Simulation summary

DFT-r2SCAN predicts that the (010) surface of CaZr2N3 in Pnma has a surface energy γ of 1.11 J/m². the study of doping limits (r2SCAN, against HSE06's band edges) gives CuGaSeS in I212121 an E_C − E_F at the n-type doping limit of 0.59 eV, a p-type pinning energy relative to the VBM of -0.26 eV and a lesser of the p-type doping limit above E_V and the n-type doping limit below E_C of -0.26 eV. r2SCAN+rVV10 gives Zr8In in Cmcm, #63 a G of 39 GPa and an elastic modulus (E) of 102 GPa. DFT-r2SCAN predicts that the neutral N vacancy in YZr3N4 in C2/m, #12 has a change in net magnetic moment per vacancy of 0.00 Bohr magnetons. DFT-r2SCAN gives the ordered Hf2.5Zr1.5N (021) surface in Ibam, #72 (remark: on (021), O next to Hf and Zr, H to Hf) an energy of dissociatively adsorbed H2O with adjacent fragments, using the r²SCAN functional of -3.36 eV. DFT-r2SCAN gives Sc7Co2Te2 in Imm2, #44 a volume of 21.3 Å3/atom. DFT-r2SCAN predicts that calcium ferrite-type CaAl2O4 in Pnma, #62 has a ΔE_f of -3.29 eV per atom. As measured, CaAl2O4 (P21/c) has a formation enthalpy of -2320 kJ/mol (298 K, thermochemical tables). DFT-PBEsol gives BaTh31 in Pm-3m, #221 a crystal density of 12.46 g/cm^3, a decomposition energy ΔE_d (compound minus competing phases) of 44 meV atom⁻¹ and a DOS at the Fermi level of 1.26 per eV per atom. DFT-HSE06 gives ordered Mg0.25Hg0.75S in P-43m, #215 a computed smallest valence-to-conduction band separation at the same k-point of 1.34 eV. r2SCAN+U predicts that Y3VO6 in R-3 has an OH adsorption free energy of -0.11 eV, a η_OER of 1.43 V, a ΔG_O* − ΔG_OH* of 0.37 eV and an unsigned offset of the step free energy ΔG(OH → O) from 1.6 eV of 1.23 eV. r2SCAN+rVV10 gives BaCa2(CO3)2F2 in Cmcm a net magnetization of 0.00 μB per atom. DFT-r2SCAN gives ordered Ba0.5Ca0.5CO3 in P21/m, #11 a computed electronic band gap of 5.40 eV.